Simulation summary

| crystal | symmetry | experiment | method | result |
|---|---|---|---|---|
| Ba2YWO6 | C2/m | - | r²SCAN+U and HSE06 | electronic part of the relative permittivity (εel) 4.53; ε_ion 25.1; optical refractive index 2.13; n_max − n_min 0.088; R (below Eg) 0.130; αel 19.3 Å³ per formula unit |
| triclinic SrZnSn(PO4)2 | P-1 | - | r2SCAN | electronic part of the relative permittivity (εel) 3.08; ε_ion 6.14; optical refractive index 1.76; n_max − n_min 0.068; R (below Eg) 0.075; αel 18.3 Å³ per formula unit |
| brushite CaHPO4·2H2O | - | refractive index 1.546 (brushite, at 589 nm, single listed index), size of the birefringence 0.012 (brushite) | HSE06 | electronic part of the relative permittivity (εel) 2.41; optical refractive index 1.55; n_max − n_min 0.013; R (below Eg) 0.047; αel 9.07 Å³ per formula unit |
| monoclinic BaNi(SO4)2 | C2/m | - | HSE06 | electronic part of the relative permittivity (εel) 2.64; optical refractive index 1.62; n_max − n_min 0.042; R (below Eg) 0.057; αel 13.8 Å³ per formula unit |
| phenacite-type germanium nitride | - | Ge3N4 (Fd-3m): refractive index 2.4 (Brillouin scattering combined with laser ultrasonics) | HSE06 | electronic part of the relative permittivity (εel) 4.54; optical refractive index 2.13; n_max − n_min 0.035; R (below Eg) 0.130; αel 11.2 Å³ per formula unit |
| orthorhombic Ca2ZnZrS5 | Cmc21 | - | HSE06 | electronic part of the relative permittivity (εel) 5.94; optical refractive index 2.44; n_max − n_min 0.183; R (below Eg) 0.175; αel 28.7 Å³ per formula unit |
| trigonal barium calcium tantalate | P-3m1 | - | r2SCAN | electronic part of the relative permittivity (εel) 4.21; ε_ion 41.0; optical refractive index 2.05; n_max − n_min 0.031; R (below Eg) 0.119; αel 27.2 Å³ per formula unit |
| hexagonal FePt3O8 | P63mc | - | HSE06 | electronic part of the relative permittivity (εel) 21.5; optical refractive index 4.64; n_max − n_min 2.959; R (below Eg) 0.417; αel 29.3 Å³ per formula unit |
| hexagonal cesium vanadium trichloride | P63/mmc | - | HSE06 | electronic part of the relative permittivity (εel) 2.99; optical refractive index 1.73; n_max − n_min 0.104; R (below Eg) 0.071; αel 12.8 Å³ per formula unit |
| rhombohedral Lu6WO12 | R-3 | - | r2SCAN | electronic part of the relative permittivity (εel) 4.39; ε_ion 19.3; optical refractive index 2.10; n_max − n_min 0.045; R (below Eg) 0.125; αel 30.7 Å³ per formula unit |
| orthorhombic ZnNiPtO4 | Imma | - | r²SCAN+U and HSE06 | electronic part of the relative permittivity (εel) 4.96; ε_ion 4.14; optical refractive index 2.23; n_max − n_min 0.304; R (below Eg) 0.145; αel 10.4 Å³ per formula unit |
| BaLaInO4 | P21/c | - | HSE06 | electronic part of the relative permittivity (εel) 3.99; optical refractive index 2.00; n_max − n_min 0.016; R (below Eg) 0.111; αel 13.6 Å³ per formula unit |
| orthorhombic K2AgBi | Cmcm | - | HSE06 | electronic part of the relative permittivity (εel) 7.34; optical refractive index 2.71; n_max − n_min 0.551; R (below Eg) 0.212; αel 22.5 Å³ per formula unit |
| Ho(TeO3)Cl | Pnma | - | HSE06 | electronic part of the relative permittivity (εel) 3.25; optical refractive index 1.80; n_max − n_min 0.083; R (below Eg) 0.082; αel 11.8 Å³ per formula unit |
| tetragonal thorium nitride chloride | P4/nmm | - | HSE06 | electronic part of the relative permittivity (εel) 5.23; optical refractive index 2.29; n_max − n_min 0.173; R (below Eg) 0.153; αel 8.19 Å³ per formula unit |
| orthorhombic BaAuSF | Cmme | - | r2SCAN | electronic part of the relative permittivity (εel) 5.06; ε_ion 5.79; optical refractive index 2.25; n_max − n_min 0.444; R (below Eg) 0.148; αel 12.2 Å³ per formula unit |